Simulation summary

Q: What does PBEsol give for Hf5BSn3 [No. 193]?
A: The formation energy per atom is -0.6 eV per atom.

Task: estimate the MACE-MPA-0 (machine-learned potential) result for BeCdHgS3 [No. 156].
Answer: isotropic shear modulus μ (Hill approximation) 17.39 GPa, Hill-averaged Young's modulus 47.40 GPa, elastic modulus C11 77.09 GPa, elastic modulus C12 44.82 GPa, elastic modulus C13 38.78 GPa and elastic modulus C33 128.5 GPa

Task: estimate the SCAN+rVV10 result for NaGdRuH6 [No. 216].
Answer: electron effective mass m* 0.68 m0

Q: What does HISS give for Nb2Pd [Fmmm]?
A: The transverse sound velocity vt of the polycrystalline aggregate is 2.599 km s⁻¹ and the Debye temperature from elastic wave velocities is 341.3 K.

Q: What does HSE06 give for lutetium(III) fluoride (LuF3) [No. 194] (with the lattice vectors of NpF3)?
A: The computed direct band gap is 8.776 eV.

Q: What does SCAN+rVV10 give for calcium indium oxide (CaIn2O4) [No. 166] (remark: doubtful: it includes the strain energy of another functional's geometry)?
A: The formation energy per atom is -2.2 eV per atom.

Q: What does r2SCAN+rVV10 give for Li14Mn2O9 [No. 147] (ε_biax = +3% in the (0001) plane)?
A: The magnetic moment is 0.4 Bohr magnetons per atom.

Task: estimate the optB88-vdW result for Rh5Fe [No. 123] (under 10 GPa pressure) (remark: not the ground state).
Answer: density of states N(E) averaged over approximately EF ± 0.2 eV 1.222 states/eV per atom, spin polarization around the Fermi energy 4.46 % and max. atomic spin moment ms 2.275 μ_B

Q: What does PBEsol give for Zn3P2O8 [P-1]?
A: The electron effective mass m* is 0.42 m0.

Experiment gives FeCo (Pm-3m) an ordered moment of 2.9 μB (for Fe, ordered alloy, neutron diffraction and magnetometer).
Task: estimate the r2SCAN+rVV10 result for α′-FeCo.
Answer: density of states N(E) averaged over approximately EF ± 0.4 eV 0.426 states/eV per atom, spin polarization around the Fermi energy -37.93 % and max. atomic spin moment ms 3.089 μ_B

Experimentally, C4H6 (C2/m) has a = 7.159, b = 6.455, c = 4.078 Å (5 K, high-resolution neutron powder diffraction, on the paper's own axes).
Q: What does r2SCAN+D3(BJ) give for C4H6 [C2/m] (-1.5% biaxial strain in the (001) plane) (remark: doubtful)?
A: The cell parameter a is 7.206 Å, the b is 6.101 Å and the cell length c is 3.996 Å.

Q: What does HSE06+D3(BJ) give for C10H10Br2CdN6O2 [P-1] (on the lattice of C10H10Cl2CdN6O2) (remark: doubtful)?
A: The electron effective mass m* is 3.61 m0.

Task: estimate the r2SCAN result for BaLuP2O8 [No. 164].
Answer: cell parameter a 5.357 Å, cell length c 7.565 Å, mass density 4.436 g/cm3, average nearest-neighbor distance 1.698 Å, minimum first-shell distance around Lu 2.174 Å and longest Lu–neighbour distance in the first coordination sphere 2.174 Å

Task: estimate the LDA result for Cu2STe [No. 122] (remark: doubtful: it includes the strain energy of another functional's geometry).
Answer: formation energy per atom -0.1 eV per atom

Task: estimate the PET-OMat-S (machine-learned potential) result for W3Ni [No. 223].
Answer: min. optical phonon freq. at Γ (imag. as negative) 81.84 cm⁻¹

Task: estimate the PBEsol+DMFT result for Ti2MnIr2CoAl2 [No. 115].
Answer: maximum dynamically screened moment of a d shell in the paramagnetic state 0.394 μ_B, max. d-shell μ_inst 1.863 μ_B and m*/m_band 1.500

Task: estimate the AM05 result for dimanganese nitride (Mn2N) [No. 162] (FM configuration).
Answer: computed E_gap 0.0 eV

Task: estimate the r2SCAN result for Sr2Cu2SiGe5 [No. 38] (with the lattice vectors of Sr2Pd2SiGe5).
Answer: computed E_gap 0.0 eV

Task: estimate the r2SCAN result for LuWN3 [No. 161].
Answer: elastic modulus C33 206.1 GPa, elastic modulus C44 26.93 GPa, νH 0.397, longitudinal wave speed cL in a polycrystal 4.648 km s⁻¹, transverse sound velocity vt of the polycrystalline aggregate 1.923 km s⁻¹ and Debye temperature from elastic wave velocities 281.9 K

Q: What does HSEsol give for AuCu4In [Cmmm] (on the lattice of AuAg4In)?
A: The density of states N(E) averaged over approximately EF ± 0.2 eV is 0.250 states/eV per atom.

Q: What does PBEsol give for FeCo4Pd2Pt3 [No. 25] (under 15 GPa pressure)?
A: The longest Fe–neighbour distance in the first coordination sphere is 2.635 Å and the volume change is -5.445 %.

Q: What does HISS give for Pt10GaPb [No. 47]?
A: The computed E_gap is 0.0 eV.

Task: estimate the r2SCAN result for Ge3Sn2S2Te3 [No. 160].
Answer: volume 27 Å^3/atom

Q: What does GW (G₀W₀@HSE06) give for carbon diselenide (CSe2) [No. 205]?
A: The computed direct band gap is 4.709 eV.